[r2SCAN+D3(BJ)+SOC] triclinic C4H12F4O2Se2Sn2 [P-1]: calculated Eg^dir = 4.290 eV
[HSE06+D3(BJ)] triclinic C16H16N2Te4 [P-1]: calculated Eg^dir = 1.307 eV
[TPSS] orthorhombic Ga2SbP [Pmc21]: calculated Eg^dir = 0.268 eV
[DFT-HSE06] monoclinic InGaTa2O8 [Cm]: calculated Eg^dir = 6.102 eV
[DFT-HSE06] monoclinic Ti2N2O [C2/m], lattice fixed to that of Zr2N2O: calculated Eg^dir = 2.182 eV
[GW (G0W0@PBE)] antifluorite Li2S [Fm-3m]: calculated Eg^dir = 6.132 eV
[HSE12s] tetragonal Ra2Sr2SiGe [P-4m2]: calculated Eg^dir = 0.335 eV
[DFT-HSE06] trigonal Mg3Hg3Se4Te2 [P3m1]: calculated Eg^dir = 0.371 eV
[DFT-HSE06] monoclinic In2WO6 [C2/m]: calculated Eg^dir = 3.447 eV
[r2SCAN+D3(BJ)] monoclinic benzene (C6H6), external pressure of 1.5 GPa: calculated Eg^dir = 4.447 eV
[evGW@r2SCAN] cotunnite (PbCl2): calculated Eg^dir = 5.918 eV; vs measured: band gap = 4.88 eV (orthorhombic, 298 K)
[DD-RSH-CAM] tetragonal Na2TlNbO4 [I-42m]: calculated Eg^dir = 5.866 eV
[SCAN0] tetragonal ZrSnS4 [P-4m2]: calculated Eg^dir = 2.691 eV
[DD-RSH-CAM] rhombohedral Fr4CdP2 [R-3m]: calculated Eg^dir = 1.587 eV
[DFT-r2SCAN] trigonal Lu2Ge2O5 [P-3m1], lattice fixed to that of Sc2Ge2O5: calculated Eg^dir = 1.099 eV
[rSCAN] Rb2SBr4 [I4/mmm]: calculated Eg^dir = 2.246 eV
[DSH] rhombohedral BaZnGe2O6 [R-3], lattice fixed to that of SrZnGe2O6: calculated Eg^dir = 7.266 eV
[DFT-HSE06] tetragonal LiHg2InSe2S2 [P-4], (001)-plane biaxial strain: -1%: calculated Eg^dir = 1.519 eV
[DFT-PBEsol] orthorhombic ZnTe [Pnma], external pressure of 2 GPa: calculated Eg^dir = 1.373 eV; vs measured: ZnTe (F-43m) at ambient pressure: band gap = 2.28 eV (298 K)
[HSE06@PBE] baddeleyite (ZrO2), uniaxially strained by -3% along [001]: calculated Eg^dir = 5.776 eV; vs measured: unstrained ZrO2 (monoclinic, P21/c): smallest direct gap = 5.3 eV (electron energy loss spectroscopy)
[DFT (LDA)] monoclinic C6H8N8O8 [C2/m], external pressure of 6 GPa: calculated Eg^dir = 1.136 eV
[optB86b-vdW] Lu2Cu2SrPbTe6 [Amm2]: calculated Eg^dir = 0.950 eV
[DD-RSH-CAM] monoclinic Sn3Si2GeN8 [Cm]: calculated Eg^dir = 2.723 eV
[DFT-r2SCAN] CsGa5S8 [C2/m]: calculated Eg^dir = 2.235 eV